Simulation summary

r2SCAN run on chalcopyrite-type CuPN2, Sn atom occupying a Cu lattice site (SnCu), 1/8 substitution finished: substitution energy = 5.14 eV
r2SCAN run on Ba6O5F (space group C2/m), (010) surface, 17.4 Å film finished: E_surf = 0.93 J/m^2
SOGGA run on NiAu4Zn3 intermetallic (space group P4/mmm, tetragonal), (1 1 0) surface, t_film = 6.6 Å finished: electron work function = 4.86 eV
optB88-vdW run on PdAg4Sn (space group C2/m), (010) surface, 8.5 Å film finished: D(E) averaged from about 0.2 eV below to about 0.2 eV above EF = 0.297 states/eV per atom
PBEsol run on AuAg7 intermetallic (space group Fm-3m, cubic), neutral Au vacancy defect (VAu), cell size N_atoms = 32 (remark: doubtful) finished: D(E) averaged from about 0.4 eV below to about 0.4 eV above EF = 0.265 states/eV per atom
r2SCAN+SOC run on Ti4C3Bi (space group P6_3/mmc, hexagonal) finished: D(E) averaged from about 0.4 eV below to about 0.4 eV above EF = 0.470 states/eV per atom
r2SCAN+D3(BJ) run on HfSeTe, neutral Se vacancy (site 2 of 3) in a sheet, 27-atom cell, from the pure elements finished: defect formation energy = 3.93 eV
MACE-MPA-0 (machine-learned potential) run on TeAsCl, O atom occupying a Cl lattice site (OCl) in a sheet, 1/12 substitution finished: substitution energy = -1.22 eV
r2SCAN run on Y3Pt2Ni intermetallic (space group P2_1/m, monoclinic) finished: ΔHf = -1.05 eV per atom
N12 run on Sc2Ga5Al (space group Pbam), neutral Al interstitial, 32-atom cell, from the pure elements (remark: doubtful: it includes the strain energy of another functional's geometry) finished: defect formation energy = 1.86 eV
BEEF-vdW run on CaSc2In3 intermetallic (space group P4/mmm, tetragonal) finished: D(E) averaged from about 0.4 eV below to about 0.4 eV above EF = 0.728 states/eV per atom
SOGGA run on CuSbS2 (space group C2/c, monoclinic), (1 1 0) surface, t_film = 4.9 Å (remark: doubtful: it includes the strain energy of another functional's geometry) finished: E_surf = 0.11 J/m^2
r2SCAN+D3(BJ)-ATM run on HfCu2Al intermetallic (space group P6_3/mmc, hexagonal), neutral Cu self-interstitial (Cu_i), cell size N_atoms = 32 finished: D(E) averaged from about 0.4 eV below to about 0.4 eV above EF = 0.315 states/eV per atom
r2SCAN run on In3Al6B2C (space group C2/m, monoclinic) finished: calculated band gap = 0.00 eV
AM05 run on SrZrO3 (strontium zirconium oxide) (space group C2/m, monoclinic), neutral Zr self-interstitial (Zr_i), cell size N_atoms = 40 (remark: doubtful: the moment doesn't fit the electron count, so bands are partly filled on this k-mesh) finished: calculated largest Eg near the Fermi energy = 2.146 eV, calculated energy separation between the highest filled and lowest empty states = 0.000 eV
MS2 run on rock-salt RbBr (space group Fm-3m, cubic), I atom occupying a Br lattice site (IBr), 1/16 substitution (remark: doubtful: it includes the strain energy of another functional's geometry) finished: substitution energy = 0.54 eV
HISS run on MgZn7O8 (space group R3m) finished: calculated largest Eg near the Fermi energy = 3.482 eV, calculated energy separation between the highest filled and lowest empty states = 3.482 eV
r2SCAN run on Mn2Fe2Co3 intermetallic (space group I4/mmm, tetragonal), (0 0 1) surface, t_film = 9.9 Å finished: magnetization M = 2.75 μB/atom
r2SCAN+rVV10 run on cubic Mn7CdO12, neutral Mn vacancy defect (VMn) (4-fold site), 40-atom supercell, referenced to the pure elements (remark: doubtful: it includes the strain energy of another functional's geometry) finished: defect formation energy = 5.09 eV
HSE12 run on Pb2Bi2S5 (lead bismuth sulfide) (space group P-3m1, trigonal), 2D sheet, 1L finished: calculated band gap = 1.55 eV
LDA run on Sr3Bi2 intermetallic (space group R-3c, rhombohedral), neutral interstitial H atom (H_i), cell size N_atoms = 30 finished: net μ_spin per cell = 0.970 μ_B, maximum spin magnetic moment on a single atom = 0.298 μ_B
PET-OMat-S (machine-learned potential) run on AuSn intermetallic (space group Pnma, orthorhombic) finished: ΔHf = -0.18 eV per atom; vs lab value: AuSn (P63/mmc): formation enthalpy -30.5 kJ/mol (at 273 K, by metal solution calorimetry)
MS-PBEl run on CdO (cadmium oxide) (space group Fm-3m, cubic), N atom occupying an O lattice site (NO), 1/16 substitution finished: D(E) averaged from about 0.4 eV below to about 0.4 eV above EF = 0.292 states/eV per atom
AM05 run on Fe4CoAl intermetallic, thin film exposing the (110) face, ~8 Å thick, outermost Al replaced by Sn finished: magnetization M = 1.82 μB/atom